Calculated properties

Compound  Symmetry  Case  experiment  Theory  Remark  Formation energy [eV per atom]
cubic KTl2Bi  No. 225  -  -  PBE  -  -0.20
orthorhombic Ti3O5  No. 63  -  Ti3O5 (C2/m): formation enthalpy = -2459 kJ/mol (298 K, Kubaschewski thermochemical tables)  SevenNet-0 (machine-learned potential)  -  -3.01
rhombohedral BiSbSe3  No. 160  nanosheet, number of layers: 1  -  PBE+D3(BJ)  -  -0.26
trigonal ordered HfTe1.5Se0.5  No. 156  -  -  MACE-MPA-0 (machine-learned potential)  doubtful: it includes the strain energy of another functional's geometry  -0.95
hexagonal NaGeN  No. 186  -  -  PET-OMat-S (machine-learned potential)  -  -0.18
rhombohedral Sn3Se5S  No. 146  -  -  PBE+D3(BJ)  -  -0.39
orthorhombic CoNiSi2  No. 25  -  -  r2SCAN  doubtful: it includes the strain energy of another functional's geometry  -0.37
orthorhombic TaW  No. 65  -  -  PBE  doubtful: it includes the strain energy of another functional's geometry  -0.04
monoclinic Si2CGe  No. 8  -  -  PBEsol  -  0.17
cubic Cs2KGaCl6  No. 216  -  -  PET-OMat-S (machine-learned potential)  -  -1.76
tetragonal Tl3GeF7  No. 127  -  -  PBEsol  -  -2.12
rhombohedral Ag3TeS3Cl  No. 160  -  -  rSCAN  doubtful: it includes the strain energy of another functional's geometry  -0.25
monoclinic ordered Hf0.5Zr0.5Cl4  No. 3  -  -  LDA  doubtful: it includes the strain energy of another functional's geometry  -2.02
tetradymite-type Sb2SeTe2  -  nanosheet, number of layers: 1  -  PET-OMAD-S+D3(BJ) (machine-learned potential)  -  -0.05
monoclinic PbSiGe18  No. 6  -  -  PBE  doubtful: it includes the strain energy of another functional's geometry  0.07
monoclinic Al2Ga2PAs2Sb  No. 3  -  -  PBEsol  -  -0.30
CuPt-ordered In0.5Ga0.5Sb  -  -  -  PET-MAD-S 1.6 (machine-learned potential)  -  -0.21
trigonal Ta3MoW2N6  No. 143  -  -  rVV10  doubtful: it includes the strain energy of another functional's geometry  -0.68
monoclinic HfPtS2Se2  No. 6  -  -  PBEsol  doubtful: it includes the strain energy of another functional's geometry  -0.87
trigonal PtSeTe  No. 156  nanosheet, number of layers: 1  -  PET-MAD-S 1.6 (machine-learned potential)  doubtful: it includes the strain energy of another functional's geometry  -0.39
monoclinic SnCSi6  No. 6  -  -  MACE-MPA-0 (machine-learned potential)  -  0.18
tetragonal NbP  No. 109  -  -  revPBE  doubtful: it includes the strain energy of another functional's geometry  -1.00
orthorhombic PtSi  Pnma  -  formation enthalpy = -120 kJ/mol (298.15 K)  PBEsol  -  -0.73
orthorhombic Ta2NbMoCo12  No. 44  -  -  MACE-MPA-0 (machine-learned potential)  -  -0.16
SrZrO3  Pnma  -  formation enthalpy = -1767.3 kJ/mol, or -3.6634 eV/atom (298 K)  PBEsol  doubtful: it includes the strain energy of another functional's geometry  -3.40
triclinic TaNbRe2Si8  No. 2  -  -  PBEsol  doubtful: it includes the strain energy of another functional's geometry  -0.50
LaOH  P4/nmm  -  -  PBE  -  -2.21
orthorhombic PdNiGe2  No. 31  -  -  RPBE  doubtful: it includes the strain energy of another functional's geometry  -0.31
rhombohedral CdZnSn2O6  No. 146  -  -  PBEsol  -  -1.54
monoclinic Ga4TeSe2S  No. 10  -  -  PET-OMat-S+D3(BJ) (machine-learned potential)  -  -0.51
rhombohedral TaAsBr  No. 160  -  -  r2SCAN  doubtful: it includes the strain energy of another functional's geometry  -0.46
orthorhombic YNi2Rh3  No. 65  -  -  LDA  doubtful: it includes the strain energy of another functional's geometry  -0.28